Simulation summary

Compound; Space group; System; Theory; Remark; Result; lab value
La3ScSe8Y3; R-3m; -; HSEsol; -; density of states within about 0.4 eV of the Fermi level 0.405 states/eV per atom; -
β-zinc molybdenum oxide; -; vanadium dopant on a zinc site, 1/4 substitution; BEEF-vdW; doubtful: it includes the strain energy of another functional's geometry; substitution energy -1.40 eV; -
BaO9Si4; P-6c2; selenium dopant on a silicon site (6-fold site), 1/8 substitution; r2SCAN+D3(BJ)-ATM; -; "calculated widest gap near the Fermi level 4.593 eV; calculated gap between filled and empty levels 4.593 eV"; -
Pd5Sc4Y(101); P4/mmm; 13.0 Å slab; r2SCAN+SOC; doubtful: it includes the strain energy of another functional's geometry; surface energy 1.59 J/m²; -
CrHf2Mn3; R-3m; rhenium dopant on a manganese site, 1/12 substitution; DFT (PBEsol); -; substitution energy -0.15 eV; -
quadruple perovskite CaCu3Mn4O12; Im-3; neutral antisite calcium on the copper sublattice, 40-atom supercell; HSE06 hybrid DFT; doubtful; "calculated widest gap near the Fermi level 1.292 eV; calculated gap between filled and empty levels 1.292 eV; net spin moment of the cell 19 μB; largest spin moment on one atom 2.894 μB"; -
A15 V3Au; Pm-3n; Na substituting for Au, 1 in 8; HSE06 hybrid DFT; -; substitution energy 4.82 eV; -
CaO6Sr2W; P21/c; sulfur dopant on an oxygen site (site 1 of 3), 1/24 substitution; DFT-LDA; -; "calculated widest gap near the Fermi level 2.461 eV; calculated gap between filled and empty levels 2.461 eV"; undoped CaO6Sr2W (double perovskite, P21/c): band gap 3.51 eV (powder, optical gap quoted from earlier work)